TaCsS4 in P21 | hybrid DFT (HSE06) | calculated bandgap 2.2 eV
Au2Si3Bi in P-1 | DFT (r2SCAN) | calculated bandgap 0.0 eV
GeSb2O7 in P21212 | r2SCAN+rVV10 | calculated bandgap 1.5 eV
Ti2LiNaH2F12 in P1 | r2SCAN0 | calculated bandgap 8.0 eV
monoclinic tridymite (SiO2) in Cc | PBE0 | calculated bandgap 8.2 eV [experimental value: SiO2 (P3221): optical gap 9.65 eV (low-loss EELS onset)]
BaSi(PO4)2 in C2/m | hybrid DFT (HSE06) | calculated bandgap 7.4 eV
PtSO4 in Im-3m, start: HSE06 | GW (G₀W₀@HSE06) | calculated bandgap 4.4 eV
CoBiBa2O6 in I4/mmm | hybrid DFT (HSE06) | calculated bandgap 1.3 eV
BiAuCs2 in Cmme | DFT (r2SCAN) | calculated bandgap 1.1 eV
Pd6Ni3Sb in P4/nmm | DFT (r2SCAN) | calculated bandgap 0.0 eV
NbO5P in P41212 | hybrid DFT (HSE06) | calculated bandgap 4.2 eV
BF3 in P41212 | GW (G₀W₀@r2SCAN) | calculated bandgap 14.5 eV
Sr2AlS3 in P2 | DFT (r2SCAN) | calculated bandgap 1.0 eV
Cr2SnBi4 in P4/mmm | r2SCAN+rVV10 | calculated bandgap 0.0 eV
ScGa5As in P4/mmm | DFT (r2SCAN) | calculated bandgap 0.0 eV
AlCo4Fe4MnTi3Si3 in Fm-3m | DFT (r2SCAN) | calculated bandgap 0.0 eV
CoFe3Nd2Si4 in P4/nmm | DFT (r2SCAN) (remark: 4f levels left out) | calculated bandgap 0.0 eV
Bi6MnMg10Te2 in P3m1 | hybrid DFT (HSE06) | calculated bandgap 0.8 eV
Sn7Tl5LiCs6 in Cm | hybrid DFT (HSE06) | calculated bandgap 1.1 eV
InZrSbO6 in P6322 | r2SCAN+rVV10 | calculated bandgap 3.5 eV
VSbP in Pmma | r2SCAN+rVV10 | calculated bandgap 0.0 eV
TiAcBaS4 in P4/nmm | hybrid DFT (HSE06) | calculated bandgap 1.4 eV
Al2Co2Si3 in C2/m | DFT (r2SCAN) | calculated bandgap 0.0 eV
chalcopyrite GaCuS2 | an optimally tuned hybrid with spin-orbit coupling | calculated bandgap 2.3 eV [experimental value: band gap 2.5 eV (chalcopyrite)]
Rh3CoO6 in P-3m1 | r2SCAN+U | calculated bandgap 0.0 eV
Ga4O3 in P21/c | DFT (r2SCAN) | calculated bandgap 0.0 eV
Ca3AsP in Pnma | hybrid DFT (HSE06) | calculated bandgap 1.5 eV
OsNaCs2O6 in Fmm2 | hybrid DFT (HSE06) | calculated bandgap 2.5 eV
Nb2AlScTe6 in Cm | r2SCAN+rVV10 | calculated bandgap 0.3 eV
Rh2Se3 in Pbcn | r2SCAN+rVV10 | calculated bandgap 0.0 eV
VRhO4 in P-1 | DFT (r2SCAN) | calculated bandgap 0.0 eV
WAl2O6 in P42/mnm | QSGW | calculated bandgap 4.6 eV